When Sn at the As position (Sn_{As}) in tetragonal SrFeRhAs2 [I-4m2] (25% Sn) is calculated with DFT (PBEsol), the mean density of states in a window of roughly ±0.4 eV centred on E_F is 0.614 states/eV per atom.
We ran hybrid DFT (HSE06) on a (010) slab of monoclinic Sc2AgGa2 [C2/m] (4.2 Å film) and found that its vacuum work function is 3.78 eV.
We ran DFT (PBEsol) on hexagonal MgAu2Ga [P63/mmc] and found that its heat of formation is -0.45 eV/atom.
When Ga at the Al position (Ga_{Al}) in hexagonal AgAlO2 [P63/mmc] (1 in 8) is calculated with HSE12, the calculated largest eigenvalue gap in the neighborhood of the Fermi level is 3.289 eV and the calculated electronic gap between occupied and empty levels is 3.289 eV. Experiment gives undoped AgAlO2 (Pna21) a band gap of 2.95 eV (powder).
When a neutral Ta vacancy (V_{Ta}) in orthorhombic TiTaB3 [Cmcm] (50-atom cell) is calculated with DFT (PBEsol), the mean density of states in a window of roughly ±0.4 eV centred on E_F is 0.219 states/eV per atom.
When a (111) slab of cubic Mg2Rh6C [Fm-3m] (18.1 Å film) is calculated with r2SCAN+D3(BJ), the surface energy γ is 2.42 J/m2.
We ran PBEsol+DMFT on tetragonal CoMg3In [P4/mmm] and found that its calculated bandgap is 0.00 eV.
When monoclinic Y2Ni2Si [C2/m] is calculated with LAK, the calculated bandgap is 0.00 eV.
We ran DFT (PBEsol) on monoclinic MnFe2C [P21/c] and found that its cell volume per atom is 8.7 Å³ per atom.
When orthorhombic Zn2HgS3 [Cmc21] is calculated with DFT (r2SCAN), the harmonic mean of the directional hole effective masses is 0.376 m_0, the Voigt–Reuss–Hill shear modulus is 27.25 GPa, the isotropic Young's modulus in the Voigt–Reuss–Hill (VRH) scheme is 72.51 GPa, the ν_VRH is 0.330, the longitudinal sound speed in the polycrystalline material is 4.418 km/s and the polycrystalline transverse sound velocity is 2.224 km/s.
We ran hybrid DFT (HSE06) on the (10-10) surface of ZrTiN2 [P-3m1] (9.0 Å film) (remark: doubtful: it includes the strain energy of another functional's geometry) and found that its surface energy γ is 2.45 J/m2.
When As substituting for Si (11-fold site) in Ni2Si [P-62m] (1 in 9) is calculated with r2SCAN+rVV10, the substitutional energy is 0.91 eV.
When tetragonal Rh5CuAl4 [P4/mmm] is calculated with DFT (PBEsol) (remark: without LO-TO splitting), the highest phonon wavenumber at q = 0 (without LO–TO splitting) is 403 1/cm.
We ran EAM (force field) on rhombohedral TiCu2Al4 [R3m] and found that its cell volume per atom is 15.7 Å³ per atom.
When a neutral Sn vacancy (V_{Sn}) (site 3 of 4) in orthorhombic Y3Sn7 [Cmmm] (30-atom cell, Y-rich) is calculated with hybrid DFT (HSE06) (remark: doubtful: it includes the strain energy of another functional's geometry), the ΔE_f is -0.01 eV.
We ran DFT (PBEsol) on Ga substituting for Si in SnGe3Si2N8 [R-3m] (1 in 4) (remark: doubtful: the moment doesn't fit the electron count, so bands are partly filled on this k-mesh) and found that its total spin magnetic moment of the cell is 0.887 μB and its maximum atom-resolved spin moment is 0.098 μB.
We ran vdW-DF3-opt2 on a (010) slab of monoclinic La2Co2Ge2N [C2/m] (3.9 Å film) and found that its calculated bandgap is 0.00 eV.
We ran DFT (PBEsol) on a neutral H interstitial in Nb2MoGa2 [P4/mbm] (30-atom cell) and found that its mean density of states in a window of roughly ±0.4 eV centred on E_F is 0.458 states/eV per atom.
When a (001) slab of monoclinic Y2Pt6Al [C2/m] (18.0 Å film) is calculated with DFT (PBEsol), the vacuum work function is 4.79 eV.
We ran DFT (LDA) on trigonal Rb2LiIrH6 [P-3m1] and found that its calculated direct gap E_g,dir is 3.212 eV.
We ran DFT (PBEsol) on a (0001) slab of rhombohedral Fe3Ir [R-3m] (3.4 Å film) and found that its mean density of states in a window of roughly ±0.2 eV centred on E_F is 1.187 states/eV per atom, its spin polarization P close to the Fermi level is -30.02 % and its maximum atom-resolved spin moment is 2.948 μB.
We ran PBEsol+D3(BJ) on a (10-10) thin film of SrMgAg2Ga2 (about 12 Å thick) (remark: doubtful) and found that its mean density of states in a window of roughly ±0.2 eV centred on E_F is 0.533 states/eV per atom.
When Hf3Zr2Ti2N7 [C2/m] is calculated with PET-OMat-S (machine-learned potential), the Voigt–Reuss–Hill shear modulus is 136.7 GPa, the isotropic Young's modulus in the Voigt–Reuss–Hill (VRH) scheme is 346.3 GPa and the ν_VRH is 0.267.
We ran rVV10 on a 2D sheet of monoclinic YGaI4 [C2/m] (2 layers) and found that its calculated direct gap E_g,dir is 1.339 eV.